DFT results

ordered W0.5Mo0.5N (Pmm2) | revTPSS | volume: 10.1 Å³ per atom
TiVMoC2 (R3m) | WC (remark: doubtful: it includes the strain energy of another functional's geometry) | energy of formation: -0.55 eV per atom
Ta2O5 (Cmmm), (100) plane strained biaxially by +1% | PBEsol (remark: doubtful) | mean electron mass: 0.42 electron masses
HfTiN2 (P-6m2), on the lattice of HfZrN2 | PBE | mean distance to the nearest neighbour: 2.277 Å | mean distance from the Ti site to its 6 nearest neighbours: 2.268 Å
NaCl-type SnSe, ε_biax = +2.4% in the (110) plane, all other strains zero | PET-OMat-S (machine-learned potential) | energy relative to the unstrained cell: 10.25 meV/atom | mean in-plane stress, positive in tension: 2.315 GPa
zinc-blende GaN (F-43m) | r2SCAN+D3(BJ) (remark: doubtful: it includes the strain energy of another functional's geometry) | energy relative to the P63mc structure: -273.7 meV/atom
MoAl (P-6m2) | MACE-MPA-0 (machine-learned potential) | energy of formation: -0.07 eV per atom
SrAlSn (P6_3/mmc), in the unit cell of SrGaSn | MACE-MPA-0 (machine-learned potential) (remark: without LO-TO splitting) | top optical phonon: 278 cm⁻¹
HfRu2N3 (P-3m1) | PET-OMat-S (machine-learned potential) | shear modulus (Hill average): 145.5 GPa | Young's modulus (Hill average): 374.8 GPa | elastic constant C11: 543.0 GPa | elastic constant C12: 237.7 GPa | elastic constant C13: 182.7 GPa | elastic constant C33: 400.1 GPa
Na2Nb2O3S3 (R3) | r2SCAN+D3(BJ) (remark: doubtful: it includes the strain energy of another functional's geometry) | energy of formation: -1.80 eV per atom
MnHgSSe (P3m1) | PBEsol | net moment: 1.24 μB per atom
HgZnSTe (R3m), at a pressure of 2 GPa | LDA | lowest optical phonon at the zone centre (negative if imaginary): 23.47 cm⁻¹
ZnTlAlO4 (R3m) | PW91 | mean electron mass: 0.20 electron masses
AlInGa2Sb4 (P-4m2), -1% biaxial strain in the (100) plane | AM05 | energy relative to the unstrained cell: 1.990 meV/atom | mean in-plane stress, positive in tension: -1.052 GPa
Ga2AlSb3 (I-4m2) | PBEsol | theoretical band gap: 0.37 eV
β-TaNO (P21/c) | PBE | theoretical band gap: 1.92 eV [expt.: band gap 2.4 eV (powder, diffuse reflectance)]